Computed values

r2SCAN gives B12Cr2V3 (R-3m, #166) a bulk modulus B of 246 GPa. r²SCAN+rVV10 predicts that cobalt(III) oxyhydroxide (Pnma, #62) has a V/N of 7.1 Å³/atom. Experiment gives CoO(OH) (P63/mmc) a volume of 7.77 Å³/atom (diffraction). r2SCAN predicts that BGdRh2Si (I4mm, #107) has a heat of formation of -0.90 eV per atom. r²SCAN+rVV10 predicts that AuGaSe2 (Cc, #9) has a V/N of 23.8 Å³/atom. r2SCAN gives CuFMnP2Sr2 (Pmmn, #59) a ρ_calc of 4.53 g/cm3, an energy relative to competing phases of 79 meV per atom, an atomisation energy per atom of 4.25 eV per atom and a total density of states (TDOS) at EF of 0.08 per eV per atom. r²SCAN+U predicts that Li3Mn4O8 (P2, #3) has a net spin moment of 1.00 μ_B/atom. r²SCAN+rVV10 gives MoIBr3 (P21/m) a heat of formation of -0.59 eV per atom. r²SCAN+U predicts that NaMnSi2O6 (C2/c) (element: Na) has an average binding energy of interstitial Na of 1.90 eV per atom, an average open-circuit voltage (OCV) for Na insertion of 1.90 V, a relative volume change on filling with sodium of 27.3 %, a sodium atoms accommodated per host formula unit of 1 and an energy above the convex hull of competing phases when fully loaded with sodium of 15 meV per atom.